Computed values

At the PET-MAD-S 1.6 (machine-learned potential) level, PbSe2Zn [No. 156] shows a cell volume per atom of 30.3 Å³/atom.
According to PET-OMAD-S (machine-learned potential), As2NaSn2 [No. 166] (under uniaxial strain of +2.4% in the [1-100] direction) has a strain-induced change in total energy of 2.591 meV/atom and a σ (uniaxial, tension positive) of 1.315 GPa.
According to GGA-PBE, rock-salt SnP [Fm-3m] has a N(E) within ~0.2 eV of EF of 0.325 states/eV per atom.
According to GGA-PBE, VSiCSn [P3m1] has a D_calc of 4.850 g/cc, a mean nearest-neighbour distance of 2.084 Å, a lattice constant a of 3.379 Å, a c-axis length of 7.262 Å and a ⟨dNN⟩ (V site, 4-fold coordination) of 2.626 Å.
At the r²SCAN level, MgZnSiGeO6 [R3] (+1.5% biaxial strain in the (0001) plane) shows an effective mass of electrons of 0.33 m₀.
At the DFT-LDA level, a sheet of H2FeO2 (-0.5% biaxial strain in its plane) shows a lowest q = 0 optical phonon frequency ν_opt (minus sign if imaginary) of 253.3 cm-1.
At the SevenNet-0 (machine-learned potential) level, BaNbO6SrTi [No. 99] ((001) in-plane biaxial strain of +2.4%, no out-of-plane cell relaxation) shows a strain-induced change in total energy of 17.03 meV/atom and an average in-plane stress (tensile positive) of 8.051 GPa.
According to GGA-PBEsol, GaInAsSb [R3m] (remark: doubtful: it includes the strain energy of another functional's geometry) has a heat of formation of -0.09 eV per atom.
In experiments on CeO2 (Fm-3m), the volume is 13.20 Å³/atom (diffraction). At the GGA-PBE level, CeO2 [P42/mnm] shows a cell volume per atom of 16.0 Å³/atom.
At the GGA-PBE level, RbGeI3 [Pm-3m] shows a calculated lowest direct band-gap energy E_dir of 0.333 eV.
According to GGA-PBE, BaO2SSn [No. 123] (under 10 GPa pressure) has a density of states at the Fermi energy of 0.075 states/eV per atom.
According to DFT-LDA, NbCo2 [Fd-3m] has a density of states at the Fermi energy of 1.484 states/eV per atom.
According to GGA-PBE, an ultrathin sheet of BiGeSbTe4 (both in-plane lattice constants changed by +4.8%) (remark: doubtful) has a WF of 5.47 eV.
According to r²SCAN, AuNi2Sn [No. 123] has a cell volume per atom of 14.5 Å³/atom.
At the MACE-MPA-0 (machine-learned potential) level, AuCuO2 [No. 164] (remark: without LO-TO splitting) shows a highest Γ-point phonon frequency of 436 cm-1.
According to PET-OMAD-S (machine-learned potential), MgPd3 [No. 65] has a heat of formation of -0.44 eV per atom.
At the HSEsol level, an ultrathin sheet of AgBiCl4 (in the NaBiCl4 lattice) shows a calculated lowest direct band-gap energy E_dir of 2.796 eV.
At the PET-OMAD-S (machine-learned potential) level, HfMoO5 [No. 31] shows a cell volume per atom of 14.1 Å³/atom.
According to PW91, a sheet of BN has an electron affinity (EA) of 1.17 eV.
At the SevenNet-0 (machine-learned potential) level, ClInNaP [No. 187] shows a cell volume per atom of 32.1 Å³/atom.
According to rev-vdW-DF2, Ge8SSe7 [Pm] (+1.2% biaxial strain in the (001) plane) has a cell volume per atom of 23.7 Å³/atom.
According to PET-OMat-S (machine-learned potential), AgAlTe2 [P-3m1] has a lowest q = 0 optical phonon frequency ν_opt (minus sign if imaginary) of 48.84 cm-1.
According to PBE+D3(BJ), matlockite-type BrFSr (under uniaxial strain of -1% in the [110] direction) (remark: doubtful) has a hole effective mass (harmonic mean over directions) of 1.220 m₀.
At the GGA-PBE level, ordered In0.75Al0.25N [No. 12] shows a cell volume per atom of 11.9 Å³/atom.